Calculated properties

r2SCAN run on Ag₆AlSn (#123) finished: per-atom electron population of the occupied Sn(5p) states = 3.2, EF-referenced center of mass of the occupied Sn 5p partial DOS = -3.30 eV
HSE06 run on spinel copper cobalt sulfide finished: calculated electronic band gap = 0.00 eV [experiment: band gap 0 eV (a metal, no gap)]
r2SCAN run on Cl₂F₄KTa (#132) finished: energy spacing of the two uppermost valence bands = 0.00 eV
r2SCAN run on C₃CrLa₂W (#8) finished: elastic modulus c44 = 76.6 GPa, elastic modulus c55 = 61.3 GPa, elastic modulus c66 = 86.8 GPa, elastic modulus c15 = -14.0 GPa, elastic modulus c25 = -2.1 GPa, elastic modulus c35 = 22.8 GPa
r2SCAN run on CoHf₂Sn₂ (#12) finished: calculated electronic band gap = 0.00 eV
r2SCAN run on Sc5Zr3 (Cmmm) finished: interband ε2 at 0.5 eV = 100, interband ε2 at 0.75 eV = 51, interband ε2 at 1 eV = 39, interband ε2 at 1.25 eV = 29, interband ε2 at 1.5 eV = 22, interband ε2 at 2 eV = 15
r2SCAN run on Co₃NiSc₄ (#123) finished: bulk modulus K = 102 GPa
r2SCAN run on Zr2VRu5B2 (P4/mbm) finished: interband ε2 at 3 eV = 30, interband ε2 at 5 eV = 13
r2SCAN+rVV10 run on B₂O₅Te (#15) finished: electron band mass = 3.00 m_e
r2SCAN run on O₆PtSrU (#163) finished: per-atom electron population of the occupied O(2p) states = 4.7, band center ε_2p − E_VBM of occupied O states = -3.09 eV
r2SCAN+rVV10 run on C10H10ClN3O2S (Cc) finished: per-atom electron population of the occupied C(2p) states = 2.8, band center ε_2p − E_VBM of occupied C states = -4.49 eV, per-atom electron population of the occupied H(1s) states = 0.6, band center ε_1s − E_VBM of occupied H states = -5.45 eV, per-atom electron population of the occupied O(2p) states = 4.8, band center ε_2p − E_VBM of occupied O states = -3.28 eV
r2SCAN run on Ag₂Au₇Cu₂ (#44) finished: interband ε2 at 3 eV = 7.0, interband ε2 at 5 eV = 4.4
r2SCAN+rVV10 run on C12H12Cl4N2Pt (P-1) finished: mean atoms-in-molecules (AIM) charge on N = -1.36 e, mean atoms-in-molecules (AIM) charge on H = 0.19 e, mean atoms-in-molecules (AIM) charge on Pt = 0.59 e, mean atoms-in-molecules (AIM) charge on C = 0.17 e, mean atoms-in-molecules (AIM) charge on Cl = -0.55 e
r2SCAN run on Ho5Si3C (P63/mcm) finished: per-atom electron population of the occupied Ho(5d) states = 2.0, per-atom electron population of the occupied Si(3p) states = 3.1, EF-referenced center of mass of the occupied Si 3p partial DOS = -1.82 eV, per-atom electron population of the occupied C(2p) states = 3.2, EF-referenced center of mass of the occupied C 2p partial DOS = -1.72 eV
r2SCAN shifted to the HSE06 gap run on Mg₄O₁₂Sb₂Zn₃ (#15) finished: E_onset (direct absorption, α = 1/μm) = 3.70 eV, calculated E_onset − Eg = 0.07 eV, E_onset (direct absorption, α = 10/μm) = 5.23 eV, 589 nm absorption coefficient due to k-conserving transitions = 0.00 per μm, maximum theoretical PV efficiency for a 0.5-micrometer-thick absorber (direct absorption only) = 0.6 %
r2SCAN+rVV10 shifted to the HSE06 gap run on BaCl₆Pd (#15) finished: n(0) = 2.19, electronic contribution to the dielectric constant = 4.78, refractive index at a wavelength of 589 nm = 2.47, birefringence in the long-wavelength limit = 0.084, birefringence value (Δn) at λ = 589 nm = 0.232, E_onset (direct absorption, α = 1/μm) = 2.49 eV
r2SCAN+U run on Cl₂NiO₆Se₂Sr₂ (#14) finished: elastic modulus c46 = 0.2 GPa
r2SCAN+U run on Ba₄NpO₁₂Ta₃ (#229) finished: maximum integrated spin magnetization within an atomic sphere = 2.65 μ_B
r2SCAN run on Cu₂Sc₂Zn₃ (#12) finished: atomic volume = 15.7 Å³ per atom
r2SCAN+rVV10 run on C₁₄H₂₂O₂ (#4) finished: atomic volume = 7.5 Å³ per atom
r2SCAN run on Ag₃GaZn₄ (#123) finished: interband ε2 at 3 eV = 7.0, interband ε2 at 5 eV = 2.7
r2SCAN+U+rVV10 run on Cl₆CrIn₄ (#128) finished: Cr NQCC (absolute value) = 31.8 MHz, maximum chromium nuclear quadrupole resonance (NQR) frequency = 15.9 MHz
r2SCAN run on La₂SnZn₂ (#127) finished: per-atom electron population of the occupied La(5d) states = 2.5, EF-referenced center of mass of the occupied La 5d partial DOS = -1.73 eV, per-atom electron population of the occupied La(4f) states = 0.1, EF-referenced center of mass of the occupied La 4f partial DOS = -1.25 eV, per-atom electron population of the occupied Zn(3d) states = 9.9, EF-referenced center of mass of the occupied Zn 3d partial DOS = -7.42 eV
r2SCAN run on Ge₄NiPd₃Sr₂ (#115) finished: L* value = 82, CIELAB a* (+ red, − green) = 0.00, CIELAB b* = 12, C*ab = 12
r2SCAN run on Rh6B2P (C2/m) finished: reflectivity (450 nm) = 44 %, reflectivity (550 nm) = 55 %, reflectivity (633 nm) = 60 %, reflectivity (650 nm) = 61 %
r2SCAN run on InPt₄Sn₃Sr₂ (#115), 119Sn Mössbauer spectroscopy finished: average isomer shift relative to CaSnO₃ or SnO₂ = 1.68 mm/s
r2SCAN run on Ba₂Ga₅Ni₃ (#72) finished: ρ × λ (worst axis) = 43.0 ×10⁻¹⁶ Ω m²
r2SCAN run on Cl₂Hg₂O₂Sr (#14) finished: band gap pressure coefficient = -13.2 meV/GPa, calculated hydrostatic deformation potential of the gap (dE_g/dlnV) = 0.60 eV, calculated V(∂Eg^dir/∂V) = 0.85 eV, incompressibility K = 45.3 GPa
r2SCAN run on Tl2Al2O(PO4)2 (P-1) finished: formation energy from the elements = -2.48 eV atom⁻¹
r2SCAN run on MoTa₃Ti (#8) finished: unscreened plasma frequency = 4.75 eV, RMS Fermi velocity = 3.83 ×10⁵ m/s, resistivity–mean free path product (ρλ) = 9.05 ×10⁻¹⁶ Ω m², minimum plasma energy ħω_p = 4.44 eV, Drude plasma energy (maximum over directions) = 5.01 eV, ρλ along the most favorable axis = 8.24 ×10⁻¹⁶ Ω m²
HSE06 run on Cs2SeBr4Cl2 (I4/mmm) finished: calculated minimum vertical gap between the valence and conduction bands = 2.92 eV, calculated band gap in the presence of spin-orbit coupling = 2.49 eV
r2SCAN+rVV10 run on RbCaTaS4 (P21/m) finished: m*h,b = 0.56 m_e, mh* (7° from a) = 5.0 m_e, hole effective mass at 7° from the c* axis = 13 m_e